First-principles data

Calculations on SrLaRh$_2$In$_4$ (Amm2, #38) with r2SCAN yield a shear modulus of 28.1 GPa, a Young's modulus of 74.3 GPa, a Poisson ratio of 0.32, a density of 7.88 g/cm³, a hydrostatic bulk modulus of 69.1 GPa and a universal anisotropy index of 1.6. With r2SCAN, we obtain for ordered Hf$_{0.5}$Ti$_{0.5}$O$_2$ (P2$_1$2$_1$2, #18) a shear modulus of 90.4 GPa, a Young's modulus of 238 GPa, a Poisson ratio of 0.32, a density of 7.15 g/cm³, a hydrostatic bulk modulus of 218 GPa and a universal anisotropy index of 0.28. Measurements on Hf0.5Ti0.5O2 (Pbcn) find a density of 7.21 g/cm³. Measurements on Hf0.5Ti0.5O2 (columbite-type (alpha-PbO2), disordered cations, Pbcn) find a bulk modulus of 147 GPa (ceramic, 300 K, high-pressure x-ray diffraction). With r2SCAN, we obtain for Sc3ZnO (C2/m) a shear modulus of 52.4 GPa, a Young's modulus of 130 GPa, a Poisson ratio of 0.24, a density of 4.04 g/cm³, a hydrostatic bulk modulus of 82.4 GPa and a universal anisotropy index of 0.52. Calculations on AlB2-type CrB$_2$ (P6/mmm, #191) with r2SCAN yield a shear modulus of 198 GPa, a Young's modulus of 461 GPa, a Poisson ratio of 0.16, a density of 5.21 g/cm³, a hydrostatic bulk modulus of 222 GPa and a universal anisotropy index of 0.44. Measurements on it find a shear modulus of 175 GPa (single crystal, 300 K, rectangular parallelepiped resonance), a Young's modulus of 540 GPa, a Poisson's ratio of 0.207 (300 K, Hill average of measured elastic constants), a density of 5.22 g/cm³ (pycnometry) and a bulk modulus of 240.2 GPa (single crystal, 300 K, rectangular parallelepiped resonance). With r2SCAN, we obtain for Cu$_5$AlP (P4/mmm, #123) a shear modulus of 55.6 GPa, a Young's modulus of 147 GPa, a Poisson ratio of 0.32, a density of 7.01 g/cm³, a hydrostatic bulk modulus of 139 GPa and a universal anisotropy index of 0.86. Calculations on SrCa2Ag4 (Immm) with r2SCAN yield a shear modulus of 16.8 GPa, a Young's modulus of 44.3 GPa, a Poisson ratio of 0.32, a density of 5.30 g/cm³, a hydrostatic bulk modulus of 38.7 GPa and a universal anisotropy index of 0.43. Calculations on ZrTi$_5$ (C2/c, #15) with r2SCAN yield a shear modulus of 55.9 GPa, a Young's modulus of 142 GPa, a Poisson ratio of 0.27, a density of 5.03 g/cm³, a hydrostatic bulk modulus of 99.8 GPa and a universal anisotropy index of 0.24. Calculations on PdCuZn$_2$ (P4/mmm, #123) with r2SCAN yield a shear modulus of 42.3 GPa, a Young's modulus of 116 GPa, a Poisson ratio of 0.37, a density of 9.40 g/cm³, a hydrostatic bulk modulus of 146 GPa and a universal anisotropy index of 3.3. Calculations on HfV$_2$ (I4$_1$22, #98) with r2SCAN yield a shear modulus of 34.9 GPa, a Young's modulus of 95.3 GPa, a Poisson ratio of 0.36, a density of 9.26 g/cm³, a hydrostatic bulk modulus of 115 GPa and a universal anisotropy index of 0.38. In experiments on HfV2 (Fd-3m), the Poisson's ratio is 0.37 (300 K, ultrasonic) and the bulk modulus is 117 GPa (sound velocity). In experiments on HfV2 (Laves C15, Fd-3m), the density is 9.3 g/cm³. With r2SCAN, we obtain for InHfNbO$_6$ (P-31c, #163) a shear modulus of 81.5 GPa, a Young's modulus of 212 GPa, a Poisson ratio of 0.30, a density of 7.22 g/cm³, a hydrostatic bulk modulus of 167 GPa and a universal anisotropy index of 0.29. With r2SCAN, we obtain for Th3Ge2 (P4/mbm) a shear modulus of 46.9 GPa, a Young's modulus of 119 GPa, a Poisson ratio of 0.27, a density of 10.5 g/cm³, a hydrostatic bulk modulus of 86.6 GPa and a universal anisotropy index of 0.36. When it is measured, the density is 10.48 g/cm³ (tetragonal). Calculations on Li2CaHfF8 (I-4) with r2SCAN yield a shear modulus of 32.7 GPa, a Young's modulus of 86.6 GPa, a Poisson ratio of 0.33, a density of 4.70 g/cm³, a hydrostatic bulk modulus of 82.6 GPa and a universal anisotropy index of 0.81. With r2SCAN, we obtain for Sc$_2$Co (I4/mcm, #140) a shear modulus of 12.1 GPa, a Young's modulus of 34.5 GPa, a Poisson ratio of 0.42, a density of 4.40 g/cm³, a hydrostatic bulk modulus of 74.5 GPa and a universal anisotropy index of 20. Calculations on SrPd2GeAs (I4mm) with r2SCAN yield a shear modulus of 36.8 GPa, a Young's modulus of 97.2 GPa, a Poisson ratio of 0.32, a density of 7.52 g/cm³, a hydrostatic bulk modulus of 89.6 GPa and a universal anisotropy index of 0.56. With r2SCAN, we obtain for AlF$_3$ (Im-3, #204) a shear modulus of 70.7 GPa, a Young's modulus of 148 GPa, a Poisson ratio of 0.05, a density of 3.16 g/cm³, a hydrostatic bulk modulus of 54.5 GPa and a universal anisotropy index of 0.34. Experiment gives AlF3 (R-3c) a density of 3.07 g/cm³ (288 to 298 K) and a bulk modulus of 53.06 GPa (powder, 295 K, diamond-anvil X-ray diffraction). Calculations on CaY$_3$Pt$_2$ (Pmc2$_1$, #26) with r2SCAN yield a shear modulus of 21.3 GPa, a Young's modulus of 57.8 GPa, a Poisson ratio of 0.36, a density of 7.59 g/cm³, a hydrostatic bulk modulus of 66.7 GPa and a universal anisotropy index of 0.20. With r2SCAN, we obtain for WNi$_2$Pt (I-4m2, #119) a shear modulus of 109 GPa, a Young's modulus of 290 GPa, a Poisson ratio of 0.33, a density of 16 g/cm³, a hydrostatic bulk modulus of 287 GPa and a universal anisotropy index of 1.1. Calculations on TaAu$_4$Zn$_5$ (P4/mmm, #123) with r2SCAN yield a shear modulus of 36.6 GPa, a Young's modulus of 101 GPa, a Poisson ratio of 0.38, a density of 13.8 g/cm³, a hydrostatic bulk modulus of 144 GPa and a universal anisotropy index of 1.6. Calculations on Ba$_5$SrZn$_6$ (Cmmm, #65) with r2SCAN yield a shear modulus of 16.1 GPa, a Young's modulus of 39.2 GPa, a Poisson ratio of 0.22, a density of 4.87 g/cm³, a hydrostatic bulk modulus of 23.5 GPa and a universal anisotropy index of 0.10. With r2SCAN, we obtain for Y$_2$CoZnC (P4/mmm, #123) a shear modulus of 59.7 GPa, a Young's modulus of 149 GPa, a Poisson ratio of 0.25, a density of 5.78 g/cm³, a hydrostatic bulk modulus of 98.6 GPa and a universal anisotropy index of 1.1. With r2SCAN, we obtain for RbSi (P-43n, #218) a shear modulus of 7.7 GPa, a Young's modulus of 19.9 GPa, a Poisson ratio of 0.29, a density of 2.69 g/cm³, a hydrostatic bulk modulus of 15.6 GPa and a universal anisotropy index of 0.16. Calculations on MnFe$_3$Co$_4$ (P4/mmm, #123) with r2SCAN yield a shear modulus of 125 GPa, a Young's modulus of 312 GPa, a Poisson ratio of 0.24, a density of 8.27 g/cm³, a hydrostatic bulk modulus of 203 GPa and a universal anisotropy index of 0.35. Calculations on TiVSn4 (I4/mcm) with r2SCAN yield a shear modulus of 46.1 GPa, a Young's modulus of 116 GPa, a Poisson ratio of 0.26, a density of 7.27 g/cm³, a hydrostatic bulk modulus of 79.8 GPa and a universal anisotropy index of 0.08. Calculations on V$_6$IrAs (Pm-3, #200) with r2SCAN yield a shear modulus of 109 GPa, a Young's modulus of 282 GPa, a Poisson ratio of 0.29, a density of 8.91 g/cm³, a hydrostatic bulk modulus of 225 GPa and a universal anisotropy index of 0.16. With r2SCAN, we obtain for Sr$_2$LaSi$_4$ (Immm, #71) a shear modulus of 41.8 GPa, a Young's modulus of 101 GPa, a Poisson ratio of 0.21, a density of 4.09 g/cm³, a hydrostatic bulk modulus of 58.3 GPa and a universal anisotropy index of 0.21. Calculations on altaite (PbTe) with r²SCAN+rVV10 yield a shear modulus of 27.5 GPa, a Young's modulus of 68.5 GPa, a Poisson ratio of 0.24, a density of 8.13 g/cm³, a hydrostatic bulk modulus of 44.7 GPa and a universal anisotropy index of 2.6. Experiment gives it a shear modulus of 21.1 GPa (rock salt, ultrasonic sound velocity), a Young's modulus of 56.9 GPa, a Poisson's ratio of 0.28 (300 K, ultrasonic pulse-echo), a density of 8.16 g/cm³ (given as specific gravity) and a bulk modulus of 41 GPa (rock-salt). With r2SCAN, we obtain for CsGa$_3$ (I-4m2, #119) a shear modulus of 30.8 GPa, a Young's modulus of 71.7 GPa, a Poisson ratio of 0.16, a density of 5.46 g/cm³, a hydrostatic bulk modulus of 35.6 GPa and a universal anisotropy index of 0.42. Calculations on CoPt2Al4 (R-3m) with r2SCAN yield a shear modulus of 86.9 GPa, a Young's modulus of 220 GPa, a Poisson ratio of 0.27, a density of 9.02 g/cm³, a hydrostatic bulk modulus of 158 GPa and a universal anisotropy index of 0.04. Calculations on PdP2S6 (C2) with r²SCAN+rVV10 yield a shear modulus of 17.6 GPa, a Young's modulus of 44.0 GPa, a Poisson ratio of 0.25, a density of 3.19 g/cm³, a hydrostatic bulk modulus of 24.7 GPa and a universal anisotropy index of 5.0. With r2SCAN, we obtain for BaSi7P10 (P1) a shear modulus of 41.3 GPa, a Young's modulus of 101 GPa, a Poisson ratio of 0.22, a density of 2.87 g/cm³, a hydrostatic bulk modulus of 59.0 GPa and a universal anisotropy index of 0.72. Calculations on ordered W$_{0.5}$Mo$_{0.5}$ (C2/m, #12) with r2SCAN yield a shear modulus of 144 GPa, a Young's modulus of 371 GPa, a Poisson ratio of 0.29, a density of 14.7 g/cm³, a hydrostatic bulk modulus of 296 GPa and a universal anisotropy index of 0.10. Calculations on TlScS2 (P63/mmc) with r2SCAN yield a shear modulus of 31.2 GPa, a Young's modulus of 78.9 GPa, a Poisson ratio of 0.26, a density of 5.61 g/cm³, a hydrostatic bulk modulus of 55.7 GPa and a universal anisotropy index of 0.09.